crystal	space group	system	theory	result	lab value
silver bismuth sulfide	#15	-	hybrid DFT (HSE06)	computed smallest valence-to-conduction band separation at the same k-point 1.89 eV; computed electronic band gap Eg with SOC included 1.39 eV	AgBiS2 (alloy, Fm-3m): band gap = 0.79 eV (photothermal deflection spectroscopy)
Ti4C2N(010) surface	#65	-	DFT (r2SCAN)	γ_surf 2.10 J m-2	-
Ga2SnV2O8 (gallium tin vanadium oxide)	#12	temperature: 300	Boltzmann equation in PET-OMat, on a structure that the potential relaxed and DFT didn't	MLIP-BTE ⟨κ_lat⟩ at 300 K 16.04 W m-1 K-1; lattice thermal conductivity along the most conductive direction at 300 K from the Boltzmann transport equation with a machine-learned potential 27.37 W m-1 K-1; lowest principal lattice thermal conductivity (LTC) at 300 K from a phonon BTE calculation with a machine learning potential (MLP) 9.05 W m-1 K-1; highest-to-lowest directional ratio of lattice thermal conductivity κl at 300 K obtained by solving the BTE with a machine learning potential (MLP) 3.02; average lattice thermal conductivity without isotope scattering at 300 K from the Boltzmann transport equation with a machine-learned interatomic potential 16.30 W m-1 K-1; MLIP-predicted mean relative line width of the phonon modes at 300 K from the Peierls-Boltzmann equation 1.17 %	-
SrTiO3	R3c	-	DFT (r2SCAN)	computed smallest valence-to-conduction band separation at the same k-point 2.49 eV	SrTiO3 (cubic perovskite, Pm-3m): smallest direct gap = 3.75 eV
FeCo3Ni4 intermetallic	#123	-	DFT (r2SCAN)	mass density 9.02 g cm⁻³; E_hull (compound itself excluded from the hull) 17 meV atom⁻¹; cohesive energy of the solid 4.74 eV atom⁻¹; electronic density of states at the Fermi level N(EF) 0.57 per eV per atom	-
Li2Ca6Sc4O11 (lithium calcium scandium oxide)	#164	-	DFT (r2SCAN)	transparency bandwidth above the lowest plasmon energy 0.00 eV; hyperbolic window width ΔE 0.14 eV; CIE 1976 a,b chroma 5; CIE 1976 lightness (L*) 41; red–green coordinate a* -5; CIELAB yellow-blue coordinate b* 3	-
Ba3CaMg5Bi6	Cm	(31-1) surface	DFT (r2SCAN)	γ_surf 0.36 J m-2	-
Y3Al5Si	P-62m	(10-10) surface	DFT (PBEsol)	E_vac − EF 4.28 eV	-
AgZn2GaTe4 (silver zinc gallium telluride)	#121	temperature: 900, bands: hse06, carriers: electrons, doping: 19	r2SCAN's bands fitted to HSE06's (with spin-orbit coupling)	bandgap of the input band structure (HSE06 with SOC) 1.48 eV	-
SnLaPb2TlSe4S	#186	-	DFT (r2SCAN)	mass density 6.77 g cm⁻³; E_hull (compound itself excluded from the hull) 26 meV atom⁻¹; cohesive energy of the solid 3.81 eV atom⁻¹	-
ZrTi3N3 (zirconium titanium nitride)	#8	(001) face	DFT (r2SCAN)	γ_surf 2.18 J m-2	-
MoNOF7	#8	-	hybrid DFT (HSE06)	computed band gap 3.24 eV	-
InB3O6	#148	-	DFT (r2SCAN)	incompressibility 62 GPa	-
AlV3O9 (aluminum vanadium oxide)	#15	-	r2SCAN+U	shear modulus of elasticity 35 GPa; Young's modulus of elasticity 85 GPa	-
LiMg4HgSi (lithium magnesium mercury silicide)	#123	-	DFT (r2SCAN)	computed band gap 0.00 eV	-
Rb2Sn2Te3 (rubidium tin telluride)	#199	-	DFT (r2SCAN)	computed smallest valence-to-conduction band separation at the same k-point 1.11 eV	-
Mg2ZnN2 (magnesium zinc nitride)	#73	-	DFT (r2SCAN)	mass density 3.97 g cm⁻³; E_hull (compound itself excluded from the hull) 19 meV atom⁻¹; cohesive energy of the solid 3.55 eV atom⁻¹	-
TaAl2O4N	#62	-	r2SCAN, of the electrons alone, at long wavelengths	birefringence 0.291; optical index n 2.055	-
CuAu-ordered AlGaAs2	-	-	hybrid DFT (HSE06)	computed smallest valence-to-conduction band separation at the same k-point 1.88 eV; mass density 4.46 g cm⁻³; E_hull (compound itself excluded from the hull) 4 meV atom⁻¹	-
RuBe3 intermetallic	#139	-	DFT (r2SCAN)	shear modulus of elasticity 142 GPa; Young's modulus of elasticity 340 GPa	-
Cu3TaO4	Cmmm	-	DFT (r2SCAN)	mass density 6.45 g cm⁻³; E_hull (compound itself excluded from the hull) 145 meV atom⁻¹; cohesive energy of the solid 5.37 eV atom⁻¹	-
RbAgCdTe2 (rubidium silver cadmium telluride)	#66	(010) face	r2SCAN+rVV10	γ_surf 0.30 J m-2	-
In4Bi3 intermetallic	#220	(310) face	DFT (r2SCAN)	γ_surf 0.35 J m-2	-
AlGeO3	P-31m	-	r2SCAN0	computed smallest valence-to-conduction band separation at the same k-point 6.47 eV; mass density 4.29 g cm⁻³; E_hull (compound itself excluded from the hull) 24 meV atom⁻¹	-